{"formula": "Mn2Cr3FeO8", "sg": "R-3m", "case": "neutral oxygen-site vacancy (next to 3 Cr and 1 Mn), supercell of 28 atoms", "xc": "PBEsol", "remark": "doubtful", "calculated maximum bandgap in the neighbourhood of the Fermi energy [eV]": 0.381}
{"formula": "Ba3W2O9", "sg": "R-3c", "case": "substitutional lutetium impurity at the barium site, 1 in every 6 substituted", "xc": "r²SCAN", "calculated maximum bandgap in the neighbourhood of the Fermi energy [eV]": 3.577, "calculated energy of the lowest unoccupied state relative to the highest occupied state [eV]": 0.234}
{"formula": "InGa2Te3", "case": "neutral Te vacancy (site 2 of 6) in a sheet, 36-atom cell", "xc": "HSE03", "calculated maximum bandgap in the neighbourhood of the Fermi energy [eV]": 1.706, "calculated energy of the lowest unoccupied state relative to the highest occupied state [eV]": 1.706}
{"formula": "YScAl2N4", "sg": "R3m", "case": "substitutional lead impurity at the yttrium site, 1 in every 4 substituted", "xc": "r2SCAN+rVV10", "calculated maximum bandgap in the neighbourhood of the Fermi energy [eV]": 0.324, "calculated energy of the lowest unoccupied state relative to the highest occupied state [eV]": 0.000}
{"formula": "CdCN2", "sg": "R-3m", "xc": "HSE12s", "calculated maximum bandgap in the neighbourhood of the Fermi energy [eV]": 3.746, "calculated energy of the lowest unoccupied state relative to the highest occupied state [eV]": 3.746}
{"formula": "MgZn2O3", "sg": "P21/m", "xc": "MS-PBEl", "calculated maximum bandgap in the neighbourhood of the Fermi energy [eV]": 2.126, "calculated energy of the lowest unoccupied state relative to the highest occupied state [eV]": 2.126, "experiment": "MgZn2O3 (alloy, P63mc): band gap = 3.99 eV (film, optical transmission)"}
{"formula": "Ti3SnO8", "sg": "P2", "case": "substitutional arsenic impurity at the oxygen site (site 2 of 4), 1 in every 16 substituted", "xc": "HSE06", "calculated maximum bandgap in the neighbourhood of the Fermi energy [eV]": 1.608, "calculated energy of the lowest unoccupied state relative to the highest occupied state [eV]": 0.000}
{"formula": "α-Li2O", "xc": "HSE06", "calculated maximum bandgap in the neighbourhood of the Fermi energy [eV]": 6.654, "calculated energy of the lowest unoccupied state relative to the highest occupied state [eV]": 6.654, "experiment": "band gap = 8.0 eV (single crystal)"}
{"formula": "Li2TlI3", "sg": "P-4m2", "case": "neutral interstitial iodine, supercell of 48 atoms", "xc": "r²SCAN", "calculated maximum bandgap in the neighbourhood of the Fermi energy [eV]": 1.627, "calculated energy of the lowest unoccupied state relative to the highest occupied state [eV]": 0.419}
{"formula": "MgCd3Hg3Te7", "sg": "Cm", "case": "substitutional sulfur impurity at the tellurium site (site 2 of 7), 1 in every 21 substituted", "xc": "PBE0", "calculated maximum bandgap in the neighbourhood of the Fermi energy [eV]": 1.251, "calculated energy of the lowest unoccupied state relative to the highest occupied state [eV]": 1.251}
{"formula": "Ag2Cu2TiS4", "sg": "I-42m", "case": "substitutional hafnium impurity at the titanium site, 1 in every 4 substituted", "xc": "r²SCAN", "calculated maximum bandgap in the neighbourhood of the Fermi energy [eV]": 1.767, "calculated energy of the lowest unoccupied state relative to the highest occupied state [eV]": 1.767}
{"formula": "Y6ScAlN8", "sg": "R-3m", "xc": "DD-RSH-CAM", "calculated maximum bandgap in the neighbourhood of the Fermi energy [eV]": 1.221, "calculated energy of the lowest unoccupied state relative to the highest occupied state [eV]": 1.221}
{"formula": "huntite-type ErAl3B4O12", "case": "neutral boron-site vacancy (site 1 of 2), supercell of 40 atoms", "xc": "TASK", "remark": "doubtful", "calculated maximum bandgap in the neighbourhood of the Fermi energy [eV]": 0.566, "calculated energy of the lowest unoccupied state relative to the highest occupied state [eV]": 0.000}
{"formula": "LaCrF6", "sg": "Fm-3m", "case": "S substituting for F, 1 in 24", "xc": "HSE06", "calculated maximum bandgap in the neighbourhood of the Fermi energy [eV]": 2.484, "calculated energy of the lowest unoccupied state relative to the highest occupied state [eV]": 2.007, "net spin magnetic moment per cell [μ_B]": 11, "maximum local spin moment [μ_B]": 2.853}
{"formula": "cubic SrTiO3", "sg": "Pm-3m", "xc": "RS-DDH", "calculated maximum bandgap in the neighbourhood of the Fermi energy [eV]": 3.534, "calculated energy of the lowest unoccupied state relative to the highest occupied state [eV]": 3.534, "experiment": "band gap = 3.25 eV (perovskite, ellipsometry)"}
{"formula": "CaSbO4", "sg": "P-1", "xc": "GW (G0W0 from r2SCAN)", "calculated maximum bandgap in the neighbourhood of the Fermi energy [eV]": 5.138, "calculated energy of the lowest unoccupied state relative to the highest occupied state [eV]": 5.138}
{"formula": "AgHgPS4", "sg": "Pc", "case": "substitutional tellurium impurity at the sulfur site (site 1 of 4), 1 in every 16 substituted", "xc": "SCAN0", "calculated maximum bandgap in the neighbourhood of the Fermi energy [eV]": 3.134, "calculated energy of the lowest unoccupied state relative to the highest occupied state [eV]": 3.134, "experiment": "undoped AgHgPS4 (Pc): band gap = 2.63 eV (optical band gap)"}
{"formula": "WMo2S5Te", "sg": "P3m1", "case": "substitutional arsenic impurity at the tellurium site, 1 in every 7 substituted", "xc": "HSE06", "calculated maximum bandgap in the neighbourhood of the Fermi energy [eV]": 0.247, "calculated energy of the lowest unoccupied state relative to the highest occupied state [eV]": 0.000}
{"formula": "CuMoO4-III", "sg": "P-1", "xc": "LC-ωPBE", "remark": "not the ground state", "calculated maximum bandgap in the neighbourhood of the Fermi energy [eV]": 7.523, "calculated energy of the lowest unoccupied state relative to the highest occupied state [eV]": 7.523, "maximum local spin moment [μ_B]": 0.754}
{"formula": "BeZnSe2", "sg": "Cm", "xc": "HSE06", "calculated maximum bandgap in the neighbourhood of the Fermi energy [eV]": 3.494, "calculated energy of the lowest unoccupied state relative to the highest occupied state [eV]": 3.494}
{"formula": "H2CuSeO5", "sg": "P-1", "case": "P substituting for O (site 5 of 5), 1 in 20", "xc": "HSE06", "remark": "doubtful", "calculated maximum bandgap in the neighbourhood of the Fermi energy [eV]": 1.303}
{"formula": "BaZn2Si2O7", "sg": "Cmcm", "case": "Hg substituting for Zn, 12.5% Hg", "xc": "DD-r2SCANH", "calculated maximum bandgap in the neighbourhood of the Fermi energy [eV]": 6.526, "calculated energy of the lowest unoccupied state relative to the highest occupied state [eV]": 6.526}
{"formula": "Cs2KIrO6", "sg": "Fm-3m", "case": "substitutional chlorine impurity at the oxygen site, 1 in every 24 substituted", "xc": "HSE06", "remark": "doubtful: the cells may be in different spin or electronic states, so their differences needn't come from the stated change", "calculated maximum bandgap in the neighbourhood of the Fermi energy [eV]": 1.118, "calculated energy of the lowest unoccupied state relative to the highest occupied state [eV]": 1.118}
{"formula": "LiZn2GaSe4", "sg": "I-42m", "case": "neutral gallium-on-zinc antisite, supercell of 40 atoms", "xc": "HSE06", "calculated maximum bandgap in the neighbourhood of the Fermi energy [eV]": 2.386, "calculated energy of the lowest unoccupied state relative to the highest occupied state [eV]": 0.000}